Computed values

According to DFT-PBEsol, Bi1 O6 Pb1 Sr1 Ta1 (space group Amm2) (SL with (m, n) = (2, 2)) has a formation energy from the elements of -2.05 eV per atom.
At the GFN1-xTB (tight binding) level, As1 Ga6 P5 (space group Cm) shows a G_H of 34.38 GPa, a Young's modulus (Voigt–Reuss–Hill average) of 88.11 GPa, a frequency of the highest optical mode at Γ in the computed cell of 335.3 cm⁻¹, a ν_VRH of 0.281, a H_V (empirical estimate) of 5.192 GPa and a polycrystalline longitudinal elastic wave velocity v_l of 5.351 km s⁻¹.
According to PBE+D4, a 2D form of In1 Se1 (bilayer, one layer rotated by 180°, Se directly above In) has an E_vac − E_CBM of 4.59 eV.
According to DFT-PBE, Cd1 Se1 (space group Fm-3m) has a mean atomic volume of 23.7 Å^3/atom. When Cd1 Se1 (P63mc) is measured, the volume is 28.05 Å³/atom (diffraction).
At the DFT-r2SCAN level, Hf1 O8 Sn2 Zr1 (space group P2_1) (SL with (m, n) = (2, 2)) shows a mean atomic volume of 12.4 Å^3/atom.
According to PET-OMat-S (machine-learned potential), C2 N2 Nb1 Ta1 Zr2 (space group Pm) (SL with (m, n) = (1, 1)) has a K_0 of 256 GPa.
At the MS2 level, Br2 Cl1 Cs1 Sn1 (space group P4/mmm) shows a calculated energy gap of 0.53 eV. Measurements on Br2 Cl1 Cs1 Sn1 (alloy, Pm-3m) find a band gap of 2.1 eV (diffuse reflectance).
At the PET-OMAD-S (machine-learned potential) level, As1 Ga2 P1 (space group P-4m2) (SL with (m, n) = (4, 4)) shows a mean atomic volume of 21.4 Å^3/atom.